Computed values

| crystal | space group | case | theory | remark | result | experimental value |
|---|---|---|---|---|---|---|
| Cs2RbIrO6 | No. 225 | - | DFT-r2SCAN | - | calculated band gap 0.7 eV | - |
| SrYNO | No. 123 | on the lattice of CaYNO | DFT-PBEsol | - | density of states within about 0.2 eV of the Fermi level 0.009 states/eV per atom | - |
| ordered Ag2Te0.5Se2.5 | No. 87 | - | DFT-PBEsol | - | elastic constant C33 157.2 GPa; elastic constant C44 15.49 GPa; Poisson's ratio (Hill average) 0.359; longitudinal speed of sound in a polycrystal 3.873 km/s; transverse speed of sound in a polycrystal 1.818 km/s; elastic Debye temperature 221.3 K | - |
| CaCdAsH | P63mc | +1.5% uniaxial strain along [11-20] | r2SCAN+D3(BJ) | - | static dielectric constant 15 | - |
| Ag5SnSb | P4/mmm | - | DFT-r2SCAN | - | density 8.875 g/cm³; mean distance to the nearest neighbour 2.861 Å; lattice constant a 4.505 Å; lattice constant c 7.190 Å; mean distance from the Ag site to its first shell of neighbours 3.014 Å | - |
| hexagonal La2O3 | - | - | DSH | - | calculated band gap 6.3 eV | band gap 5.4 eV (single crystal, optical absorption edge) |
| MgZr3N | No. 221 | - | MACE-MPA-0 (machine-learned potential) | - | volume 19 Å³ per atom | - |
| moganite (SiO2) | C2/c | +1.5% biaxial strain in the (010) plane, other dimensions held | DFT-r2SCAN | - | lowest optical phonon at the zone centre (negative if imaginary) 57.53 cm⁻¹; mean electronic relative permittivity 2.339; long-wavelength refractive index (mean over directions) 1.529 | unstrained SiO2 (amorphous): electronic permittivity 2.1; unstrained SiO2 (quartz, P3121): refractive index 1.553 (at 589.3 nm, 293 K) |
| ReNi8 | I4/mmm | - | MACE-MPA-0 (machine-learned potential) | - | elastic constant C44 140.1 GPa; Poisson's ratio (Hill average) 0.297; longitudinal speed of sound in a polycrystal 5.917 km/s; transverse speed of sound in a polycrystal 3.178 km/s; elastic Debye temperature 470.1 K | - |
| Cd3Y6Al2In | No. 71 | - | HSE12s | - | calculated band gap 0.0 eV | - |
| AlB2-type LuB2 | - | - | TM | - | density of states within about 0.4 eV of the Fermi level 0.280 states/eV per atom | - |
| WO3 | Im-3 | - | PET-OMAD-S (machine-learned potential) | - | volume 13 Å³ per atom | WO3 (P21/c): volume 13.22 Å³/atom (diffraction) |
| ordered Mg0.5Cd0.25Zn0.25O | No. 121 | - | MACE-MPA-0+D3(BJ) (machine-learned potential) | - | volume 13 Å³ per atom | - |
| CoAlGe | No. 129 | - | OFR2 | - | calculated band gap 0.0 eV | - |
| CuGePS | No. 160 | on the lattice of CuGePSe | DFT-HSE06 | doubtful | calculated smallest direct gap 0.266 eV | - |
| hexagonal Mn3Ge | P63/mmc | +0.8% biaxial strain in the (0001) plane | DFT-r2SCAN | - | net magnetic moment 2.6 μB per atom | unstrained Mn3Ge (D0_22, I4/mmm): saturation moment per atom 0.23 μB (298 K, composition Mn3.4Ge) |
| 3R-GaSe | - | +1.6% uniaxial strain along [1-100] | GLLB-SC | - | calculated smallest direct gap 1.657 eV | unstrained GaSe (R3m): band gap 2.1 eV (Photoluminescence) |
| KRbLaYTe4 | No. 10 | +0.8% biaxial strain in the (001) plane | DFT-r2SCAN | - | calculated band gap 1.9 eV | - |
| AgCu2PS4 | No. 31 | +1.6% biaxial strain in the (001) plane, other dimensions held | DFT-PBEsol | - | calculated smallest direct gap 1.095 eV | - |
| Y3CoNi2 | No. 123 | - | DFT-r2SCAN | - | volume 19 Å³ per atom | - |
| NaLuS2 | No. 166 | +1.5% biaxial strain in the (0001) plane | rev-vdW-DF2 | - | volume 22 Å³ per atom | unstrained NaLuS2 (R-3m): volume 21.69 Å³/atom (300 K, diffraction) |
| Hg3Mg4Se7 | No. 146 | - | SOGGA | - | hole mass (harmonic mean over directions) 0.271 m_e | - |
| CsNa2As | No. 225 | - | PBE0 | - | calculated band gap 1.8 eV | - |
| Ga2Al2As3Sb | C2 | - | DFT-PBEsol | - | bulk modulus 65 GPa | - |
| GaAl6N4As3 | No. 160 | - | SevenNet-0 (machine-learned potential) | doubtful: it relaxed to a cell whose proportions differ from the given one's by over 8%; without LO-TO splitting | highest zone-center phonon frequency 596 cm⁻¹ | - |
| Al5PN2Sb2 | No. 44 | - | DFT (LDA) | - | calculated band gap 0.0 eV | - |
| WPt3In2 | No. 123 | - | HSEsol | - | calculated band gap 0.0 eV | - |
| CsScCdBr6 | No. 149 | - | DFT-PBEsol | - | volume 38 Å³ per atom | - |
| MgCdZnSe3 | No. 1 | - | DD-r2SCANH | - | calculated smallest direct gap 3.078 eV | - |
| InB3P2Sb2 | No. 5 | - | SOGGA11 | - | calculated band gap 0.0 eV | - |
| ordered Cd0.5Mg0.5Se0.25S0.75 | No. 5 | - | DFT-HSE06 | - | formation energy -1.2 eV per atom | - |
| BaSbSi | No. 187 | on the lattice of BaGeSi | DFT-PBEsol | - | calculated band gap 0.0 eV | - |